We ran PET-OMat-S (machine-learned potential) on ruthenium platinum nickel silicide (RuPt2NiSi2) (space group R-3m) (under an applied pressure of 5 GPa) and found that its mean atomic volume is 14.8 Å³ per atom. We ran PET-MAD-S 1.6 (machine-learned potential) on D023 Al3Ti and found that its mean atomic volume is 15.6 Å³ per atom. We ran PBE+U on Ag4Cr3MnO8 (space group C2/m) and found that its mean atomic volume is 12.7 Å³ per atom. When L12 FeNi3 (space group Pm-3m) (+2% biaxial strain in the (001) plane) is calculated with PBEsol, the mean atomic volume is 10.8 Å³ per atom. When unstrained FeNi3 (Pm-3m) is measured, the volume is 11.14 Å³/atom (diffraction). We ran MACE-MPA-0 (machine-learned potential) on cesium potassium tin chloride (CsKSnCl6) (space group I-4m2) and found that its mean atomic volume is 32.3 Å³ per atom. When In2GaAs3 (space group I-4m2) (+1.5% biaxial strain in the (001) plane) is calculated with PET-OMAD-S (machine-learned potential), the mean atomic volume is 26.7 Å³ per atom. When Mn4N (space group Pm-3m) is calculated with vdW-DF-C09, the mean atomic volume is 10.1 Å³ per atom. Experiment gives Mn4N (Pm-3m) a volume of 11.57 Å³/atom (diffraction). We ran MACE-MPA-0 (machine-learned potential) on niobium molybdenum nitride (NbMo3N4) (space group P-6m2) (P-6m2-type order, 12% pairs of dissimilar atoms) and found that its mean atomic volume is 10.2 Å³ per atom. When Li2VScO4 (space group P2/m) is calculated with SevenNet-0 (machine-learned potential), the mean atomic volume is 10.0 Å³ per atom. When Cd3SeTe2 (space group P3m1) (P3m1-type order, 33% pairs of dissimilar atoms) is calculated with LDA, the mean atomic volume is 30.6 Å³ per atom. When CoAl3 (space group P4/mmm) (+1.2% uniaxial strain along [100]) is calculated with PET-OMat-S (machine-learned potential), the mean atomic volume is 14.3 Å³ per atom. We ran PET-OMat-S (machine-learned potential) on cesium rubidium tin iodide (CsRbSnI6) (space group F-43m) (under biaxial strain of +0.75% in the (111) plane) and found that its mean atomic volume is 48.2 Å³ per atom. We ran PBE on barium strontium zirconium oxide (BaSrZr2O6) (space group P4/mmm) (P4/mmm-type order, 67% pairs of dissimilar atoms) (remark: doubtful: the cells may differ in a second way, such as a distortion that only some of them made, so their differences needn't come from the stated change) and found that its mean atomic volume is 14.9 Å³ per atom. We ran PET-OMAD-S (machine-learned potential) on SiGa (space group Pm-3m) and found that its mean atomic volume is 16.2 Å³ per atom. When lead telluride (PbTe) (space group P6_3/mmc) is calculated with MACE-MPA-0 (machine-learned potential), the mean atomic volume is 44.5 Å³ per atom. Experiment gives PbTe (Fm-3m) a volume of 29.18 Å³/atom (diffraction). When ordered Ge0.5Si0.5O2 (space group Fmmm) (under an applied pressure of 6 GPa) is calculated with PBE, the mean atomic volume is 19.1 Å³ per atom. When CaZn2NSb (space group Pmmm) (at 3 GPa) is calculated with SevenNet-0 (machine-learned potential) (remark: doubtful: it relaxed to a cell whose proportions differ from the given one's by over 8%), the mean atomic volume is 17.6 Å³ per atom. We ran GFN1-xTB (tight binding) on In2GaAlAs4 (space group R3m) (-1.5% uniaxial strain along [0001]) and found that its mean atomic volume is 24.4 Å³ per atom. We ran PBE on lead titanium oxide (PbTiO3) (space group Pm-3m) (under an applied pressure of 5 GPa) and found that its mean atomic volume is 12.2 Å³ per atom. Experiment gives PbTiO3 (P4mm) at ambient pressure a volume of 12.62 Å³/atom (298 K, diffraction). When lead tin iodide (Pb2SnI6) (space group P3m1) (under biaxial strain of +1.5% in the (0001) plane) is calculated with rev-vdW-DF2, the mean atomic volume is 42.5 Å³ per atom. We ran MACE-MPA-0 (machine-learned potential) on Ni4Ag3In3 (space group P2/m) (+2.25% biaxial strain in the (100) plane) and found that its mean atomic volume is 18.0 Å³ per atom. When ordered Cd0.5Zn0.5S (space group Ima2) (under biaxial strain of -1.5% in the (100) plane) is calculated with PBE, the mean atomic volume is 22.6 Å³ per atom. We ran PET-MAD-S 1.6+D3(BJ) (machine-learned potential) on ordered Si0.5Ge2.5N4 (space group Pm) and found that its mean atomic volume is 11.9 Å³ per atom. We ran SevenNet-0 (machine-learned potential) on rock-salt SrS (space group Fm-3m) and found that its mean atomic volume is 27.9 Å³ per atom. Experimentally, SrS (Fm-3m) has a volume of 27.26 Å³/atom (diffraction). We ran PET-OMat-S (machine-learned potential) on thallium chromium sulfide (TlCrS2) (space group R-3m) (remark: not the ground state) and found that its mean atomic volume is 22.4 Å³ per atom. Experimentally, TlCrS2 (R3m) has a volume of 19.80 Å³/atom (diffraction). We ran r2SCAN on strontium magnesium titanium oxide (SrMgTi2O6) (space group I4mm) and found that its mean atomic volume is 12.7 Å³ per atom. We ran PBEsol on tantalum arsenide (TaAs) (space group I4_1md) (under biaxial strain of +1.6% in the (001) plane) and found that its mean atomic volume is 17.4 Å³ per atom. When SnZrSrBaO6 (space group F-43m) is calculated with PET-MAD-S 1.6 (machine-learned potential), the mean atomic volume is 14.2 Å³ per atom. We ran CHGNet 0.3.0 (machine-learned potential) on lanthanum cobalt oxide (LaCoO3) (space group Imma) (under biaxial strain of -1.5% in the (010) plane) and found that its mean atomic volume is 11.7 Å³ per atom. Measurements on unstrained LaCoO3 (Pm-3m) find a volume of 11.15 Å³/atom (diffraction). We ran PET-MAD-S 1.6 (machine-learned potential) on nickel antimonide (NiSb2) (space group Pnnm) (under biaxial strain of -1% in the (010) plane) and found that its mean atomic volume is 20.9 Å³ per atom. Experiment gives unstrained NiSb2 (Pnnm) a volume of 20.95 Å³/atom (diffraction). We ran PBE+D3(BJ) on ordered GaTe0.5Se0.5 (space group P-6m2) and found that its mean atomic volume is 27.3 Å³ per atom. We ran PBEsol on ordered In0.75Al0.25P (space group R3m) and found that its mean atomic volume is 24.1 Å³ per atom.